With PET-MAD-S 1.6 (machine-learned potential), we obtain for Rh3Pt (Imm2) a V/N of 14.2 Å³ per atom.
With SevenNet-l3i5+D3(BJ) (machine-learned potential), we obtain for rhombohedral Li2NbO6Ta (R3) ((0001) in-plane biaxial strain of +1%) a V/N of 10.8 Å³ per atom.
With SevenNet-0 (machine-learned potential), we obtain for Li2GaBC2 (P-6m2) a V/N of 9.7 Å³ per atom.
With DFT (PBEsol), we obtain for Ga5AlP6 (Cm) (+1.5% biaxial strain in the (001) plane) a V/N of 20.5 Å³ per atom.
Calculations on orthorhombic ZnSiN2 (Pna21) (+0.5% biaxial strain in the (001) plane) with DFT (PBEsol) yield a V/N of 10.4 Å³ per atom.
With r2SCAN meta-GGA, we obtain for tiemannite (mercury(II) selenide) a V/N of 29.7 Å³ per atom. Experimentally, it has a volume of 27.98 Å³/atom (diffraction).
With PW91, we obtain for monoclinic AlC3TaZr (C2) a V/N of 11.5 Å³ per atom.
With r2SCAN meta-GGA, we obtain for rock-salt stannous telluride a V/N of 32.3 Å³ per atom. In experiments on it, the volume is 31.45 Å³/atom (diffraction).
Calculations on orthorhombic AlAsInP (Pmm2) with PET-OMat-S+D3(BJ) (machine-learned potential) yield a V/N of 24.0 Å³ per atom.
Calculations on trigonal HgMnS2 (P3m1) with DFT (PBE) yield a V/N of 24.6 Å³ per atom.
With DFT (PBE), we obtain for ferroelectric lithium metatantalate (R3c) ((0001) in-plane biaxial strain of +2.4%) a V/N of 11.2 Å³ per atom. As measured, unstrained LiTaO3 (R3c) has a volume of 10.57 Å³/atom (293 K, diffraction).
Calculations on hexagonal close-packed zinc metal (+2% uniaxial strain parallel to [0001]) with PET-OMat-S (machine-learned potential) yield a V/N of 15.1 Å³ per atom. Measurements on unstrained Zn (P63/mmc) find a volume of 15.21 Å³/atom (diffraction).
Calculations on rhombohedral ordered CsI0.5Br0.5 (R-3m) with DFT (PBE) yield a V/N of 55.3 Å³ per atom.
Calculations on orthorhombic Ni6PdPt (Pmm2) with DFT (PBEsol) yield a V/N of 11.6 Å³ per atom.
Calculations on orthorhombic BaCaO6Zr2 (Pmm2) with SevenNet-l3i5 (machine-learned potential) yield a V/N of 15.0 Å³ per atom.
With PW91, we obtain for tetragonal Al2O6PbSr (P4/mmm) (at 8 GPa) a V/N of 10.6 Å³ per atom.